HSE gives monoclinic C₆H₁₁I₃N₂O in P2₁/c a computed bandgap energy of 3.1 eV. WC predicts that InBr in Fm-3m has a computed bandgap energy of 0.8 eV. Measurements on InBr (Cmcm) find a band gap of 2.13 eV (single crystal, 2 K, wavelength-modulated absorption). BLYP gives tetragonal MgPdAu₆ in I4/mmm (-2.4% biaxial strain in the (001) plane, other dimensions held) a computed bandgap energy of 0.0 eV. DD-RSH-CAM predicts that rhombohedral C₄Cl₃CoO₄Ge in R3 (at 1.5 GPa) has a computed bandgap energy of 6.9 eV. HSE predicts that Cd3Zn3S2Se4 in Cm has a computed bandgap energy of 2.0 eV. r²SCAN predicts that Fe3Ni5 in R-3m (+1.6% biaxial strain in the (0001) plane) has a computed bandgap energy of 0.0 eV. HSEsol predicts that Ti4NiAg in P4/mmm (-2% biaxial strain in the (110) plane) has a computed bandgap energy of 0.0 eV. HSE gives RbAuF6 in R-3m (remark: doubtful: two programs disagree under PBEsol) a computed bandgap energy of 4.5 eV. DD-RSH-CAM gives rhombohedral BaTiO3 in R3m a computed bandgap energy of 5.1 eV. Measurements on BaTiO3 (tetragonal perovskite) find a band gap of 3.2 eV (approximate value). LDA predicts that hexagonal CuAl₃ in P6₃/mmc has a computed bandgap energy of 0.0 eV. r²SCAN+SOC gives L12 Fe3Pt in Pm-3m (+1% biaxial strain in the (111) plane) a computed bandgap energy of 0.0 eV. HSE gives tetragonal SiS₂ in I4̄2d (at 3 GPa) a computed bandgap energy of 3.8 eV. HSE gives tetragonal TiMnSe₈ in P422 a computed bandgap energy of 0.0 eV. HSE predicts that α-Sr₂VO₄ in I4/mmm (+0.75% biaxial strain in the (001) plane) has a computed bandgap energy of 0.0 eV. In the lab, Sr2VO4 (I4/mmm) shows a band gap of 0.2 eV (film, optical conductivity). GGA-PBEsol gives rhombohedral ordered Hf₀.₇₅Ti₀.₂₅O₂ in R3̄m (at 8 GPa) a computed bandgap energy of 2.0 eV. r²SCAN gives Hf4SnSe6Te4 in P3m1 a computed bandgap energy of 0.0 eV. GGA-PBEsol predicts that Tl2TeCl4Br2 in I4/mmm has a computed bandgap energy of 2.0 eV. HSE gives Ca2PtNi3 in R-3m a computed bandgap energy of 0.0 eV. HSE predicts that monoclinic RhCoNi₂Ag₂ in Cm has a computed bandgap energy of 0.0 eV. PBEsol+DMFT gives MnGeBr4 in C2/m (on the lattice of MnGeCl4) a computed bandgap energy of 2.9 eV. HSE gives orthorhombic Sr₃Cu₂O₅ in Cmmm a computed bandgap energy of 0.0 eV. GGA-PBEsol predicts that Li3AgI4 in Amm2 has a computed bandgap energy of 2.7 eV. HSE gives 21R-SiC in R3m (at 8 GPa) a computed bandgap energy of 2.8 eV. Experimentally, SiC (21R, R3m) at ambient pressure has a band gap of 2.86 eV (exciton energy gap, at 4.2 or 6 K). GGA-PBEsol gives orthorhombic Sr₂CdSb₂ in Cmc2₁ (on the lattice of Ba2CdSb2) a computed bandgap energy of 0.5 eV.